Computed values

r²SCAN run on La₆TcO₁₂ (R-3) finished: crystallographic density Dx = 6.15 g/cm3, E_compound − E_competing phases = 6 meV/atom, E_coh per atom = 6.64 eV/atom
HSE06 run on pyrochlore yttrium dititanate (Fd-3m) finished: average volume per atom = 11.6 Å³/atom; vs expt.: volume 11.70 Å³/atom (293 K, diffraction)
r²SCAN run on Ce₆Mg₂₃Si (Fm-3m) finished: average volume per atom = 25.8 Å³/atom; vs expt.: volume 25.86 Å³/atom (298 K, diffraction)
r²SCAN run on Sc₂CuSi₂ (P4/mbm) finished: net magnetic moment μ = 0.00 μB per atom
r²SCAN run on zinc-blende BP (F-43m) finished: rigidity modulus = 174 GPa, Young's modulus (Y) = 388 GPa; vs expt.: shear modulus 136 GPa, Young's modulus 324 GPa
r²SCAN run on Fe₅Al₄Si (P4/mmm) finished: net magnetic moment μ = 0.00 μB per atom
HSE06 run on rock-salt magnesium selenide finished: theoretical min. direct gap = 3.52 eV; vs expt.: MgSe (zinc blende, F-43m): band gap 4.05 eV (300 K)
AFQMC on cohesion (with the RPA's size correction) run on magnesium hydroxyfluoride (Mg(OH)F) (Pnma) finished: AFQMC cohesive energy = 4.54 eV/atom, fraction of the cohesive energy due to electron correlation = 27 %
r²SCAN run on V₈Co (R-3) finished: average volume per atom = 12.8 Å³/atom
r²SCAN run on La3PdIn (Pm-3m) finished: theoretical band gap = 0.00 eV
r²SCAN+rVV10 run on CuNbF6 (R-3) finished: crystallographic density Dx = 4.33 g/cm3, E_compound − E_competing phases = 30 meV/atom, E_coh per atom = 4.87 eV/atom
diffusion Monte Carlo on cohesion (with LDA's fixed nodes) run on CNS2F5 (P-1) finished: cohesive energy E_coh from diffusion quantum Monte Carlo = 3.43 eV/atom
r²SCAN run on Mg4Cu (I4/m) finished: crystallographic density Dx = 2.75 g/cm3, E_compound − E_competing phases = 44 meV/atom, E_coh per atom = 2.16 eV/atom, N(EF) = 0.30 per eV per atom
r²SCAN run on tetragonal chromium monoboride finished: theoretical band gap = 0.00 eV; vs expt.: CrB (orthorhombic, Bf type, Cmcm): band gap 0 eV (metallic, no gap)
r²SCAN run on MgGa2SnN4 (I-42m) finished: ΔHf = -0.53 eV/atom
r²SCAN+DMFT at 600 K with a fixed double counting, paramagnetic run on SrCo2GeN (Cmcm) finished: DMFT-calculated electronic gap of the paramagnet = 0.0 eV, m*/m_band (DMFT) = 1.40, Sommerfeld constant per formula unit calculated within DMFT = 7.6 mJ/(mol K²), maximum root-mean-square z component of the instantaneous local moment in DMFT = 1.48 μ_B, largest long-time local moment (z component, paramagnetic DMFT) = 0.19 μ_B
r²SCAN+rVV10 run on Tl₂TeBr₄ (I4/mmm) finished: Eb (indirect exciton, incl. ionic screening) = 0.1352 eV, phonon-screened binding energy Eb of the lowest-energy exciton = 0.1352 eV, radius of the lowest-energy exciton including ionic screening = 6.9 Å, proportion of the lowest exciton's binding energy removed by lattice screening, whether it is direct or indirect = 40 %, energy below which phonons contribute 90% of the ionic screening = 23 meV
r²SCAN run on half-Heusler LiMgP finished: rigidity modulus = 47 GPa, Young's modulus (Y) = 110 GPa
r²SCAN run on Cu₂AlBS₄ (I-4) finished: crystallographic density Dx = 3.77 g/cm3, E_compound − E_competing phases = 12 meV/atom, E_coh per atom = 4.37 eV/atom
r²SCAN run on FeSbTe (P2₁/c) finished: rigidity modulus = 63 GPa, Young's modulus (Y) = 145 GPa
r²SCAN run on BaCd₂Cl₆ (P-31m), species: Cl2 finished: energy cost of Cl₂ loss = 4.13 eV per molecule, first-step weight loss due to Cl₂ release = 24.7 %
r²SCAN run on CaB₂C₂ (I4/mcm) finished: crystallographic density Dx = 2.70 g/cm3, E_compound − E_competing phases = -71 meV/atom, E_coh per atom = 6.37 eV/atom
r²SCAN+rVV10 run on CdZn₂O₃ (Imm2), gap: own, wavelength: 1390, thickness: 500 finished: theoretical absorption onset offset E_onset − Eg = 0.05 eV, theoretical EP at the smallest direct gap = 4.20 eV, refractive index n (λ = 1390 nm) = 2.41, birefringence (λ = 1390 nm) = 0.018
r²SCAN run on Ta₂MoIr (Fm-3m) finished: average volume per atom = 16.3 Å³/atom
the RPA on the bulk modulus (on r²SCAN's orbitals) run on defect chalcopyrite zinc gallium telluride (I-4) finished: RPA bulk modulus = 37.8 GPa; vs expt.: ZnGa2Te4 (alloy, I-42m): bulk modulus 39.8 GPa (295 K, diamond-anvil X-ray diffraction to 12.1 GPa)
r²SCAN run on Cu2B2Se3S (C2), (101) surface finished: γ_surf = 0.38 J/m2
HSE06 run on AgMgGaSe3 (Cc) finished: theoretical min. direct gap = 1.83 eV
r²SCAN run on K2Te (Fm-3m), plane: (0 0 1), along: 1 0 0 finished: ideal strength τ_max for (001)[100] shear = 2.14 GPa, shear strain at maximum shear stress = 35 %
r²SCAN+rVV10 run on NdPt₂In₇ (I4/mmm), (116) facet finished: γ_surf = 1.13 J/m2
r²SCAN+rVV10 run on Zr4NbTe4 (I4/m), (120) surface finished: work function φ = 3.52 eV
r²SCAN run on wurtzite MgTe (P63mc) finished: ΔHf = -1.06 eV/atom; vs expt.: formation enthalpy -209.2 kJ/mol (wurtzite, 298 K)
r²SCAN run on rock-salt thorium mononitride (Fm-3m) finished: average volume per atom = 17.3 Å³/atom; vs expt.: volume 17.01 Å³/atom (diffraction)